Calculated properties

Task: estimate the HSE06@PBE result for LaO8Ta2Y [#5].
Answer: calculated electronic band gap 5.9 eV

Q: What does revTPSS give for GeO8Sn3 [#12] (-3% biaxial strain in the (001) plane)?
A: The calculated electronic band gap is 1.6 eV.

Q: What does GW (G0W0 from PBE) give for AlInN2 [#156] (-1.5% biaxial strain in the (0001) plane)?
A: The calculated electronic band gap is 2.0 eV.
Experiment gives Al0.5In0.5N (alloy, wurtzite, P63mc) an optical gap of 2.56 eV (film, sputtered on sapphire, degenerate n-type 10^20-10^21 cm-3, Burstein-Moss shifted).

Task: estimate the WC result for O3ScY [#140].
Answer: calculated electronic band gap 2.9 eV
In experiments on O3ScY (phase not stated), the band gap is 5.8 eV (film, co-sputtered on Ge).

Task: estimate the DFT-PBE result for Cd3MgS4 [#38] (-4.5% uniaxial strain along [001]).
Answer: calculated electronic band gap 1.4 eV

Q: What does WC give for Al13CdCo2 [#38]?
A: The calculated electronic band gap is 0.0 eV.

Q: What does HSEsol give for a sheet of ScInSe2Te?
A: The calculated electronic band gap is 0.8 eV.

Task: estimate the DFT-PBEsol result for a 2D form of BiGeInTe4.
Answer: calculated electronic band gap 0.2 eV

Task: estimate the PBE0 result for Al3NP2 [#21] (remark: doubtful: the step to a band edge, which was taken from another method's bands, may not hold here).
Answer: calculated electronic band gap 1.5 eV

Q: What does RPBE give for Cl4Cs6O [#167] (-0.8% uniaxial strain along [11-20])?
A: The calculated electronic band gap is 2.6 eV.

Task: estimate the DFT (LDA) result for AlGaSe4Zn [#82].
Answer: calculated electronic band gap 1.9 eV

Task: estimate the WC result for TiMoN2 [P-6m2] (on the lattice of HfMoN2).
Answer: calculated electronic band gap 0.0 eV

Q: What does HSE06@PBE give for NbO8TaY2 [#71] (at 20 GPa)?
A: The calculated electronic band gap is 4.6 eV.

Task: estimate the HSE06@PBE result for RbInTe2 [I4/mcm].
Answer: calculated electronic band gap 1.8 eV

Task: estimate the DFT-PBE result for FeCo3 [P4/mmm].
Answer: calculated electronic band gap 0.0 eV

Q: What does HSE06@PBE give for MoSeTe3W [#156] (-2.25% biaxial strain in the (0001) plane, other dimensions held)?
A: The calculated electronic band gap is 1.0 eV.

Q: What does GW (G0W0 from PBE) give for fluorite CdF2 (at 4.5 GPa)?
A: The calculated electronic band gap is 5.8 eV.
As measured, CdF2 (cubic fluorite, Fm-3m) at ambient pressure has a band gap of 8.0 eV.

Q: What does rev-vdW-DF2 give for Cl6K2W [#225]?
A: The calculated electronic band gap is 0.0 eV.

Q: What does PBE0@PBE give for scheelite-type O4SiZr (at 3 GPa)?
A: The calculated electronic band gap is 7.3 eV.
Experiment gives O4SiZr (phase not stated) at ambient pressure a band gap of 6.5 eV.

Task: estimate the HSE06@PBE result for α-GeTe.
Answer: calculated electronic band gap 0.6 eV
Measurements on GeTe (R3m) find a band gap of 0.6 eV (distorted rock salt).

Q: What does DFT-HSE06 give for Al3As2Sb [P3m1] (+1% biaxial strain in the (10-10) plane)?
A: The calculated electronic band gap is 1.3 eV.

Q: What does HSE06@PBE give for Br3Cs2I3Sn2 [#65]?
A: The calculated electronic band gap is 0.5 eV.
When Br3Cs2I3Sn2 (alloy, Pm-3m) is measured, the band gap is 1.56 eV (diffuse reflectance).

Q: What does DFT-PBEsol give for MnTe [#194] (-1% uniaxial strain along [11-20]) (remark: not the ground state)?
A: The calculated electronic band gap is 0.0 eV.
As measured, MnTe (P63/mmc) has a band gap of 1.3 eV (roughly, an indirect gap, at liquid-helium temperature, on a bulk sample).

Q: What does PBE+D3(BJ) give for Cl8SbTa [#65] (at 1 GPa)?
A: The calculated electronic band gap is 1.0 eV.

Q: What does DFT (LDA) give for HgMgSe2 [#160] (-1% biaxial strain in the (10-10) plane)?
A: The calculated electronic band gap is 0.2 eV.

Q: What does DFT-PBE give for N3NbTi2 [#139] (+1.2% biaxial strain in the (001) plane)?
A: The calculated electronic band gap is 0.0 eV.

Task: estimate the DFT-PBE result for LiVO2 [R-3m].
Answer: calculated electronic band gap 0.0 eV

Task: estimate the PBE+D3(BJ) result for HfI8Ti [#3] (+1% uniaxial strain along [100]).
Answer: calculated electronic band gap 1.0 eV

Q: What does GW (G0W0 from PBE) give for MgZnO2 [P-4m2] (+3.6% shear strain between [100] and [001])?
A: The calculated electronic band gap is 3.9 eV.
Measurements on Mg0.5Zn0.5O (alloy) find a band gap of 4.5 eV (film).

Task: estimate the DFT-r2SCAN result for Hf3O8Sn [#38].
Answer: calculated electronic band gap 3.7 eV

Q: What does DFT-PBE give for CGeSe4 [#5]?
A: The calculated electronic band gap is 0.0 eV.

Q: What does DFT-PBEsol give for HfS6TiZr [#156]?
A: The calculated electronic band gap is 0.0 eV.